Simulation summary

We ran GGA-PBEsol on TiVIr2O8 [Immm] and found that its volume is 10 Å³ per atom. When MgCd₅S₆ [#8] (-2.4% isotropic strain within the (010) plane) is calculated with PET-MAD-S 1.6+D3(BJ) (machine-learned potential), the volume is 24 Å³ per atom. We ran r²SCAN on Zn₃PI₃ [#6] and found that its volume is 30 Å³ per atom. We ran LDA on RbKAuP [Ama2] and found that its volume is 27 Å³ per atom. We ran GGA-PBEsol on PdPt₅Ag₂ [#71] and found that its volume is 15 Å³ per atom. When ZrTaSi₂Te₂ [#74] is calculated with r2SCAN+D3(BJ), the volume is 22 Å³ per atom. When V4CrNi [P4/mmm] is calculated with HSE06, the volume is 12 Å³ per atom. We ran r2SCAN+D3(BJ)-ATM on KNaNb2O6 [R3m] and found that its volume is 13 Å³ per atom. When Ga2NP [R3m] (+3% biaxial strain in the (0001) plane) is calculated with GGA-PBEsol, the volume is 16 Å³ per atom. When ReNi5 [P-62m] is calculated with LDA, the volume is 11 Å³ per atom. We ran CHGNet 0.3.0 (machine-learned potential) on beta′-MoO3 [P21/c] (-1% biaxial strain in the (001) plane) and found that its volume is 15 Å³ per atom. As measured, unstrained MoO3 (P21/c) has a volume of 13.18 Å³/atom (diffraction). When Pb₃SnO [#221] is calculated with r²SCAN, the volume is 26 Å³ per atom.